Ni-Ag compound NiAg in R3̄m by r2SCAN -> formation energy 0.2 eV/atom
lead scandium niobium oxide (Pb₂ScNbO₆) in P4/mmm by r2SCAN -> volume 13 Å³/atom
SbBr3 in P-1 by SevenNet-l3i5+D3(BJ) (machine-learned potential) -> volume 33 Å³/atom [experiment: SbBr3 (P212121): volume 34.39 Å³/atom (diffraction)]
chromium sulfide (Cr₃S₂) in I4/mmm by HSE12s -> computed band gap 0.0 eV
Cs2BaMnBr6 in P-3m1, on the lattice of Cs2SrMnBr6 by r2SCAN (remark: without LO-TO splitting) -> highest zone-center phonon 193 cm-1
SnAs in P63/mmc by r2SCAN (remark: doubtful: two programs disagree under PBEsol) -> volume 29 Å³/atom
SrLuCuSe₂S in Cmc2₁ by PBEsol -> hole mass (harmonic mean over directions) 0.445 m_e, shear modulus (Hill average) 23.27 GPa, Young's modulus (Hill average) 61.27 GPa, highest zone-centre vibration of the computed cell 275.8 cm⁻¹, energy of mixing from SrLuCuSe3 and SrLuCuS3 in the Cmcm structure 9.691 meV/atom, Poisson's ratio (Hill average) 0.317
zinc cadmium tin oxide (ZnCdSn₃O₈) in Cm by r2SCAN -> formation energy -1.7 eV/atom
tetradymite-type Sb₂SeTe₂, [11̄00]–[0001] shear strain: +4.5% by HSE06+D3(BJ) -> energy relative to the unstrained cell 5.557 meV/atom, shear stress 1.197 GPa
Ir7Cd in Fm-3m, on the lattice of Ir7In by PBEsol -> resistivity at 300 K 11 μΩ cm
HgCN2 in P21/c by r²SCAN+rVV10 -> lowest optical phonon at the zone centre (negative if imaginary) 31.94 cm⁻¹
SiBr₃ in R3̄, pressure: 2 GPa by HSE06+D3 -> volume 30 Å³/atom [experiment: SiBr3 (C2/m) at ambient pressure: volume 33.76 Å³/atom (173 K, diffraction)]
Ga₃SbTe₂ in P3̄m1 by optB86b-vdW -> density of states within about 0.2 eV of the Fermi level 0.383 states/eV per atom
Zn₃AsBrCl₂ in Pm by B1WC -> computed band gap 2.0 eV
Y-Mg-In compound Y₃Mg₂In in P4/mmm by r²SCAN+SOC -> volume 27 Å³/atom
rubidium silver indium iodide (Rb₂AgInI₄) in P2/m by PET-MAD-S 1.6 (machine-learned potential) -> volume 42 Å³/atom
potassium yttrium bismuth sulfide (K₂YBiS₄) in P2/m by PET-OMAD-S (machine-learned potential) -> formation energy -1.4 eV/atom
palladium germanide (PdGe) in P2₁3 by PBEsol -> resistivity at 300 K 71 μΩ cm [experiment: PdGe (Pnma): resistivity 30 μΩ cm (film, 295 K)]
Al₂At₃ in I4₁/amd by r2SCAN -> lowest optical phonon at the zone centre (negative if imaginary) -78.35 cm⁻¹
HfGeO₄ in P4̄2₁m by r²SCAN+rVV10 -> hole mass (harmonic mean over directions) 1.982 m_e
Cs₂Na₂OIBr in I4mm by r2SCAN -> static dielectric constant 8
scandium tin telluride (ScSnTe) in P4/nmm, +0.5% equibiaxial strain in (001) by r2SCAN -> lowest optical phonon at the zone centre (negative if imaginary) 40.67 cm⁻¹
Sc-Co-Au compound Sc₃CoAu₂ in P4/mmm, in the Sc₃CoPd₂ lattice by PBEsol (remark: without LO-TO splitting) -> highest zone-center phonon 289 cm-1
ordered Nb₀.₅Ta₀.₅W₀.₅Mo₀.₅ in Cmm2 by PET-OMat-S (machine-learned potential) -> formation energy -0.1 eV/atom
manganese palladium platinum oxide (MnPd₂PtO₆) in Cmmm by PBEsol -> magnetic moment 0.4 μB/atom
Pt2Si in Immm by rVV10 -> volume 15 Å³/atom [experiment: Pt2Si (I4/mmm): volume 15.49 Å³/atom (diffraction)]
lithium silver gallium selenide (LiAgGa₂Se₄) in I4̄2m, in the LiAgGa₂S₄ lattice by HSE06 -> computed smallest direct gap 2.283 eV [experiment: unstrained Li0.5Ag0.5GaSe2 (alloy, I-42d): band gap 2.2 eV]
BeCdGe2As4 in I-42m, on the lattice of BeZnGe2As4 by PET-OMat-S (machine-learned potential) (remark: without LO-TO splitting) -> highest zone-center phonon 546 cm-1
ScNiGe in Pnma, on the lattice of TiNiGe by PBEsol -> density of states within about 0.4 eV of the Fermi level 0.478 states/eV per atom
manganese zinc cobalt selenide (MnZn₂CoSe₄) in P4̄2m, uniaxial strain ∥ [001]: +1.5% by HSE06 -> volume 24 Å³/atom
L12 TiNi₃ by r²SCAN+SOC -> density of states within about 0.2 eV of the Fermi level 0.399 states/eV per atom
Ga₂Si₂O₇ in C2/m by PBEsol -> hole mass (harmonic mean over directions) 1.537 m_e, shear modulus (Hill average) 60.71 GPa, Young's modulus (Hill average) 164.2 GPa, highest zone-centre vibration of the computed cell 1197 cm⁻¹, Poisson's ratio (Hill average) 0.352, longitudinal speed of sound in a polycrystal 7.727 km/s